{"compound": "α-ScO(OH)", "space_group": "Pnma", "lab value": "ScO(OH) (orthorhombic): formation enthalpy -1093.3 kJ/mol (298 K)", "method": "HSE06", "formation energy [eV/atom]": -2.7}
{"compound": "Li2MgSnSe4", "space_group": "I-4", "method": "r2SCAN+rVV10", "bulk modulus [GPa]": 35}
{"compound": "Ag2ZnGeTeS3", "space_group": "Cm", "method": "r²SCAN", "shear modulus [GPa]": 19, "Young's modulus [GPa]": 50}
{"compound": "Cs2O2", "space_group": "Immm", "lab value": "density 4.74 g/cm³ (powder, X-ray density)", "method": "r2SCAN+rVV10", "density [g/cm³]": 4.86, "energy above competing phases [meV/atom]": -84, "cohesive energy [eV/atom]": 3.04}
{"compound": "Ga2AlN3", "space_group": "Imm2", "lab value": "Ga2AlN3 (alloy, P63mc): band gap 4.09 eV (film, photoluminescence peak)", "method": "HSE06", "calculated least direct gap [eV]": 3.75, "calculated band gap with spin-orbit coupling [eV]": 3.74}
{"compound": "Pd4Ag7Au", "space_group": "P-1", "system": "(100) surface", "method": "r2SCAN+rVV10", "surface energy [J/m2]": 1.4}
{"compound": "ordered Mg0.5Zn0.5Se", "space_group": "Pmn2_1", "system": "Si_Se defect", "method": "the study of a defect (r2SCAN+rVV10, against HSE06's band edges, with one trapped carrier's self-interaction removed)", "defect's formation energy in mid-gap, under the growth that favours it [eV]": 2.88, "defect's formation energy in mid-gap on its cheapest site, under the growth that favours it [eV]": 2.88}
{"compound": "monoclinic Pt3Si", "system": "(11-1) surface", "method": "r²SCAN", "surface energy [J/m2]": 1.6}
{"compound": "Hg2CdSe2S", "space_group": "Cm", "method": "r2SCAN+rVV10", "shear modulus [GPa]": 13, "Young's modulus [GPa]": 37}
{"compound": "CdSc2O4", "space_group": "Fd-3m", "method": "r2SCAN+rVV10", "elongation of the equilibrium shape": 1, "flatness of the equilibrium shape": 1, "share of the equilibrium shape on its main form of face [%]": 50, "mean surface energy of the equilibrium shape [J/m²]": 1.58, "formation energy of a 5 nm particle [eV per atom]": -2.996, "sphericity of the equilibrium shape": 0.936}
{"compound": "InMo3Se3", "space_group": "P63/m", "method": "r²SCAN", "formation energy [eV/atom]": -0.5}
{"compound": "MgSbF5", "space_group": "C2/c", "method": "r2SCAN+rVV10", "hole self-trapping energy [eV]": 1.558, "depth of the self-trapped hole's level [eV]": 3.57}
{"compound": "Ca2InN", "space_group": "Cmcm", "lab value": "Ca2InN (orthorhombic): density 3.915 g/cm³ (single crystal, 160 K, X-ray density from lattice parameters)", "method": "r²SCAN", "density [g/cm³]": 3.95, "energy above competing phases [meV/atom]": -15, "cohesive energy [eV/atom]": 3.68, "states at Fermi level [per eV per atom]": 0.28}
{"compound": "HfCu2", "space_group": "I4/mmm", "method": "r²SCAN", "formation energy [eV/atom]": -0.1}
{"compound": "CuCdAlTe3", "space_group": "C222_1", "method": "r2SCAN+rVV10", "density [g/cm³]": 5.52, "energy above competing phases [meV/atom]": 13, "cohesive energy [eV/atom]": 3.21}
{"compound": "galena (PbS)", "system": "(110) surface", "method": "r²SCAN", "surface energy [J/m2]": 0.3}
{"compound": "CuGa2AsSe2", "space_group": "Cm", "method": "HSE06+D3", "volume [Å³/atom]": 22}
{"compound": "TiMo2C2", "space_group": "C2/c", "method": "r²SCAN", "volume [Å³/atom]": 12}
{"compound": "CaGeO3 wollastonite", "space_group": "P-1", "lab value": "density 3.75 g/cm³ (wollastonite type)", "method": "HSE06", "calculated least direct gap [eV]": 5.56, "calculated band gap with spin-orbit coupling [eV]": 5.43, "density [g/cm³]": 3.66, "energy above competing phases [meV/atom]": -14}
{"compound": "C40 TaSi2", "space_group": "P6222", "method": "r²SCAN", "net magnetic moment [μB/atom]": 0.0}
{"compound": "Sc2Ti2O7", "space_group": "C2/m", "method": "r2SCAN+D4", "bulk modulus [GPa]": 147}
{"compound": "Ag2ZrTeO6", "space_group": "R-3", "method": "DD-r2SCANH with spin-orbit coupling", "calculated band gap [eV]": 4.3}
{"compound": "Nd2Rh4In3", "space_group": "Cmce", "system": "(021) surface", "method": "r²SCAN", "work function [eV]": 3.4}
{"compound": "OsGe", "space_group": "P2_13", "method": "r²SCAN", "formation energy [eV/atom]": 0.1}
{"compound": "CaCdPb", "space_group": "P-62m", "system": "(10-11) surface", "method": "r²SCAN", "surface energy [J/m2]": 0.7}
{"compound": "Bi24Ga7AsO48", "space_group": "Cm", "method": "r2SCANh", "calculated band gap [eV]": 3.2}
{"compound": "GdV2O4", "space_group": "Pnma", "method": "r²SCAN", "bulk modulus [GPa]": 191}
{"compound": "Zr2AlN MAX phase", "system": "(10-11) surface", "method": "PBEsol", "surface energy [J/m2]": 1.9}
{"compound": "Hf2NbAl", "space_group": "Cmcm", "system": "(001) surface", "method": "r²SCAN", "surface energy [J/m2]": 2.1}
{"compound": "ScGe", "space_group": "Pnma", "system": "(110) surface", "method": "r²SCAN", "work function [eV]": 3.8}
{"compound": "olivine-type Ca2GeO4", "method": "HSE06", "formation energy [eV/atom]": -2.7}
{"compound": "SrLa4Sn15C", "space_group": "P4/mmm", "system": "no spin", "method": "r²SCAN", "density [g/cm³]": 7.18, "cohesive energy [eV/atom]": 3.90, "states at Fermi level [per eV per atom]": 0.393}